Li6CuZn [P-6m2] by PET-OMAD-S (machine-learned potential) (remark: without LO-TO splitting) => maximum zone-center phonon frequency (no LO-TO splitting) 431 1/cm
CaFeCO2 [P4/mmm] by SevenNet-0 (machine-learned potential) (remark: without LO-TO splitting) => maximum zone-center phonon frequency (no LO-TO splitting) 990 1/cm
Al3AsBSb3 [#160] by SevenNet-l3i5 (machine-learned potential) (remark: without LO-TO splitting) => maximum zone-center phonon frequency (no LO-TO splitting) 450 1/cm
ordered LiCaAs0.5Sb0.5 [#99] by PET-OMat-S (machine-learned potential) (remark: without LO-TO splitting) => maximum zone-center phonon frequency (no LO-TO splitting) 347 1/cm
GeMoPd [#129] by MACE-MPA-0 (machine-learned potential) (remark: without LO-TO splitting) => maximum zone-center phonon frequency (no LO-TO splitting) 173 1/cm
S2Sb2Te [#139], at 4 GPa by GGA-PBEsol (remark: without LO-TO splitting) => maximum zone-center phonon frequency (no LO-TO splitting) 314 1/cm
RbCuVN2 [P-4m2] by MACE-MPA-0 (machine-learned potential) (remark: without LO-TO splitting) => maximum zone-center phonon frequency (no LO-TO splitting) 480 1/cm
GaN, -1.5% uniaxial strain along [0001], other dimensions held by GGA-PBEsol (remark: without LO-TO splitting) => maximum zone-center phonon frequency (no LO-TO splitting) 698 1/cm; vs lab value: unstrained GaN (P63mc): highest zone-centre phonon 692 cm⁻¹ (300 K, inelastic x-ray scattering)
AlGa2P3 [#156], on the lattice of Ga2AlAs3 by GGA-PBE (remark: without LO-TO splitting) => maximum zone-center phonon frequency (no LO-TO splitting) 371 1/cm
C3Ta2V [#71] by PET-OMAD-S (machine-learned potential) (remark: without LO-TO splitting) => maximum zone-center phonon frequency (no LO-TO splitting) 715 1/cm
Ca3I3P [#221] by PET-MAD-S 1.6 (machine-learned potential) (remark: without LO-TO splitting) => maximum zone-center phonon frequency (no LO-TO splitting) 193 1/cm
Ga3PAs2 [I-4m2] by GGA-PBEsol (remark: without LO-TO splitting) => maximum zone-center phonon frequency (no LO-TO splitting) 347 1/cm
ordered Ge0.25Si0.75O2 [#71], at 2 GPa by MACE-MPA-0 (machine-learned potential) (remark: without LO-TO splitting) => maximum zone-center phonon frequency (no LO-TO splitting) 905 1/cm
RuWO5 [Amm2] by GGA-PBEsol (remark: without LO-TO splitting) => maximum zone-center phonon frequency (no LO-TO splitting) 902 1/cm
AlP4Y3 [#221] by GGA-PBEsol (remark: without LO-TO splitting) => maximum zone-center phonon frequency (no LO-TO splitting) 314 1/cm
ordered Sc0.25In0.25Al0.5N [#6] by PET-MAD-S 1.6 (machine-learned potential) (remark: without LO-TO splitting) => maximum zone-center phonon frequency (no LO-TO splitting) 725 1/cm
AlLa2O6Sc [#123] by GGA-PBEsol (remark: without LO-TO splitting) => maximum zone-center phonon frequency (no LO-TO splitting) 747 1/cm
GaInNSb [#25] by MACE-MPA-0 (machine-learned potential) (remark: doubtful: it relaxed to a cell whose proportions differ from the given one's by over 8%; without LO-TO splitting) => maximum zone-center phonon frequency (no LO-TO splitting) 441 1/cm
rutile-type F2Mn, +1.2% biaxial strain in the (001) plane by GGA-PBEsol (remark: not the ground state; without LO-TO splitting) => maximum zone-center phonon frequency (no LO-TO splitting) 454 1/cm; vs lab value: unstrained F2Mn (P42/mnm): highest zone-centre phonon 476 cm⁻¹ (polarized Raman scattering at room temperature)
MnPt2Se3 [#164] by PET-OMat-S (machine-learned potential) (remark: without LO-TO splitting) => maximum zone-center phonon frequency (no LO-TO splitting) 235 1/cm
I7SeTa3 [#186], at 8 GPa by PET-MAD-S 1.6+D3(BJ) (machine-learned potential) (remark: without LO-TO splitting) => maximum zone-center phonon frequency (no LO-TO splitting) 305 1/cm
Pb3ZrNb2O9 [P4/mmm] by SevenNet-l3i5 (machine-learned potential) (remark: without LO-TO splitting) => maximum zone-center phonon frequency (no LO-TO splitting) 567 1/cm
F2Hg [#225] by PET-OMAD-S (machine-learned potential) (remark: without LO-TO splitting) => maximum zone-center phonon frequency (no LO-TO splitting) 230 1/cm
alpha-Sn by GFN1-xTB (tight binding) (remark: without LO-TO splitting) => maximum zone-center phonon frequency (no LO-TO splitting) 214 1/cm; vs lab value: Sn (diamond cubic (alpha-Sn), Fd-3m): highest zone-centre phonon 198 cm⁻¹ (film, 300 K, Raman spectroscopy)